With HSE06, we obtain for rhombohedral Sr₃WO₆ in R3̄ a magnetic moment of 0.00 μB per atom.

With r²SCAN, we obtain for triclinic Bi₆RuO₁₂ in P1̄ a bulk modulus of 81 GPa.

With r²SCAN+rVV10, we obtain for the (112) surface plane of tetragonal TlBa₈Ag₇Te₈F₈ in I4̄m2 a surface energy of 0.59 J/m².

Calculations on the (0001) surface plane of hexagonal NbB₂ (slab: large) with the study of adsorption in BEEF-vdW (on RPBE's structures) yield a spread of the adsorption energy of CO over BEEF-vdW's ensemble of 0.23 eV.

Calculations on a neutral Mg vacancy defect in B1 MgS with r²SCAN with the RPA's correction yield an energy of a vacancy of Mg with the RPA's correction of 6.28 eV.

With r²SCAN, we obtain for GdRu2Si in Cmcm a bulk modulus of 158 GPa.

With r²SCAN+rVV10, we obtain for the (210) surface plane of orthorhombic NaAgTe in Pnma a surface energy of 0.45 J/m².

With HSE06+D3, we obtain for orthorhombic BeSiN2 in Pna21 a computed least direct gap of 6.65 eV, a density of 3.34 g/cm³ and an energy above competing phases of -154 meV/atom. As measured, it has a density of 3.24 g/cm³ (298 K, X-ray).

With r²SCAN+rVV10, we obtain for orthorhombic AgTe₅ in Cmcm a shear modulus of 13 GPa and a Young's modulus of 36 GPa.

With a search for surface states (r²SCAN), we obtain for tetragonal RaSrTi₂O₆ in P4/mmm (face: (1 0 0)) a computed part of the gap that surface states fill of 1.40 eV, a computed reach of filled surface states into the gap of 1.23 eV and a computed reach of empty surface states into the gap of 0.18 eV.

Calculations on K2TiTe3O12 in R-3m with r²SCAN yield a magnetic moment of 0.00 μB per atom.

With r²SCAN, we obtain for tetragonal LiZrSb in P4/nmm a bulk modulus of 74 GPa.

With r²SCAN, we obtain for rhombohedral La₂MgNiO₆ in R3̄ a formation energy of -2.83 eV per atom.

Calculations on Ba3GeO5 in I4/mcm with HSE06 yield a computed least direct gap of 4.60 eV.

With HSE06, we obtain for monoclinic Nd₂SiS₅ in P2₁/c (remark: 4f moments left out) a magnetic moment of 0.00 μB per atom.

Calculations on the (101) surface plane of tetragonal Zr₂Al in I4/mcm with r²SCAN yield a work function of 3.62 eV.

Calculations on tetragonal InS in I4/mmm with HSEsol yield a computed band gap of 0.59 eV. Experimentally, InS (orthorhombic, Pnnm) has a band gap of 2.11 eV (single crystal, 10 K, optical absorption).

With HSEsol, we obtain for rhombohedral Mg₃InGaO₆ in R3m a computed band gap of 3.82 eV.

Calculations on cubic Li₂RhGa in F4̄3m with r²SCAN yield a shear modulus of 39 GPa and a Young's modulus of 102 GPa.

With HSE06, we obtain for Mg4Te3Se in P-4m2 a computed band gap of 3.05 eV.

Calculations on Bi2In4S9 in P21/m with HSE06+D3 yield a volume of 22.4 Å³ per atom. Experiment gives it a volume of 23.40 Å³/atom (diffraction).

With r²SCAN, we obtain for triclinic Ag₉Si₂O₈(NO₃) in P1 a formation energy of -0.93 eV per atom.

Calculations on AgAlO2 in P63/mmc with r²SCAN+U+rVV10 yield a magnetic moment of 0.00 μB per atom.

With r²SCAN+rVV10, we obtain for monoclinic Mg₂CdZn₂S₅ in Cm a formation energy of -1.20 eV per atom.

With r²SCAN, we obtain for a neutral Sc vacancy defect in tetragonal Sc₄RhIn₃ in P4/mmm (scandium-rich environment) a formation energy of 1.57 eV.

With r²SCAN+rVV10, we obtain for hexagonal Y₄AlN₃ in P6₃/mmc a bulk modulus of 122 GPa.

Calculations on hexagonal WMo₃Se₈ in P6̄m2 with r²SCAN+rVV10 yield a bulk modulus of 51 GPa.

Calculations on monoclinic Mg₂ZnS₃ in Cc with DD-r²SCANH with spin-orbit coupling yield a computed band gap of 5.05 eV.

Calculations on the (0001) surface plane of 1T-PtTe₂ with r²SCAN+rVV10 yield a work function of 4.50 eV. In experiments on PtTe2 (1T, P-3m1), the work function is 4.65 eV (single crystal, (001) face, ultraviolet photoelectron spectroscopy).

With r²SCAN, we obtain for the (10-14) surface of SrCeN2 in R-3m an ionization energy of 3.08 eV.

Calculations on LiBiBr4 in P2/c with r²SCAN+rVV10 yield a density of 5.04 g/cm³, an energy above competing phases of 20 meV/atom and a cohesive energy of 2.78 eV/atom.

Calculations on Cs2MnF8 in Pnma with r²SCAN+rVV10 yield a volume of 16.6 Å³ per atom.